DFT results

When Ti3SnC in Cmcm is calculated with r²SCAN, the net magnetic moment μ is 0.0 μ_B/atom.

When UV30C30H in R-3, no. 148 is calculated with r²SCAN, the G is 179 GPa and the modulus of elasticity in tension is 446 GPa.

We ran r²SCAN on LaYTeO6 in P2_12_12_1, no. 19 (spin-unpolarized) and found that its cell volume per atom is 14 A^3/atom.

In the lab, In2S3 (I41/amd) shows a volume of 23.49 Å³/atom (293 K, diffraction). When In2S3 in I41/amd is calculated with HSE, the cell volume per atom is 24 A^3/atom.

We ran r²SCAN on MgHf8N8Cl8 in R-3, no. 148 and found that its theoretical density is 6.35 g/cc, its energy relative to competing phases is 306 meV per atom, its crystal binding energy relative to isolated atoms is 5.85 eV atom⁻¹ and its D(E_F) is 0.40 per eV per atom.

When Y10Rh3Pd27 in I4, no. 79 is calculated with r²SCAN, the theoretical E_g is 0.0 eV.

We ran the study of doping limits (r²SCAN, against HSE06's band edges) on TbBi2O4Cl in P4/mmm and found that its n-type doping limit below the conduction band minimum is -0.73 eV and its E_pin(p-type) − E_VBM is 0.95 eV.

When a (1 1 0)-oriented surface of Hf2Ta4Rh7Sb7 in P1, no. 1 is calculated with r²SCAN (remark: may be polar), the surface energy is 1.8 J/m^2.

We ran r²SCAN on a (3 1 1)-oriented surface of KBaSnTaO6 in F-43m, no. 216 (remark: may be polar) and found that its surface energy is 1.5 J/m^2.

We ran r²SCANh on Ag3PdIn2(SO4)6 in P-1, no. 2 (remark: the magnetic order is undecided) and found that its highest magnetic moment on any atom is 0.65 Bohr magnetons, its saturation magnetisation μ_0M_s is 0.02 T and its magnetic energy difference ΔE = E_other − E_FM (lowest-energy other order) is 0.0 meV per magnetic atom.

We ran r²SCAN on a (1 1 0)-oriented surface of LiMgAu in F-43m, no. 216 and found that its surface energy is 0.6 J/m^2.

When Ba2AgIn7 in P-4m2, no. 115 is calculated with r²SCAN+rVV10, the theoretical density is 6.88 g/cc, the energy relative to competing phases is 14 meV per atom, the crystal binding energy relative to isolated atoms is 3.09 eV atom⁻¹ and the D(E_F) is 0.31 per eV per atom.